DFT results

Calculations on 3R-MoSe₂ (R3m, rhombohedral) with PET-MAD-S 1.6+D3(BJ) (machine-learned potential) (remark: without LO-TO splitting) yield an ω_max(Γ) of 355 cm-1. In the lab, MoSe2 (bilayer, P63/mmc) shows a highest zone-centre phonon of 354 cm⁻¹ (few layers, 2 layers, 4 K, near-resonant Raman).

With DFT-r2SCAN, we obtain for Al₂Ti (Fm3̄m, cubic) (remark: without LO-TO splitting) an ω_max(Γ) of 326 cm-1.